compound & space group & case & measured & theory & volume [Å³ per atom] \\
\hline
orthorhombic CClN & Pmmn & external pressure of 1.5 GPa & CClN (Pmmn) at ambient pressure: volume 21.63 Å³/atom (diffraction) & PBEsol+D3(BJ) & 16.6 \\
V2MoGe2 & P4/mbm & +2% biaxial strain in the (110) plane & - & DFT (PBEsol) & 14.5 \\
FeSi-type cobalt monogermanide & - & - & - & optPBE-vdW & 12.6 \\
trigonal Ge$_{2}$PbSe$_{2}$Te & P3m1 & - & - & DFT-LDA & 24.5 \\
C15 Co$_{2}$Zr & Fd$\bar{3}$m & (001)-plane biaxial strain: +1% & unstrained Co2Zr (Fd-3m): volume 13.89 Å³/atom (diffraction) & r2SCAN meta-GGA & 13.5 \\
Zr2Ir2Cu & C2/c & - & - & PET-OMat-S (machine-learned potential) & 17.4 \\
monoclinic C$_{2}$H$_{8}$N$_{2}$ & P2$_{1}$/c & external pressure of 2 GPa & C2H8N2 (P21/c) at ambient pressure: volume 7.62 Å³/atom (296 K, diffraction) & PET-OMAD-S+D3(BJ) (machine-learned potential) & 5.9 \\
rhombohedral Al$_{2}$As$_{5}$B$_{2}$In & R3m & - & - & N12 & 19.7 \\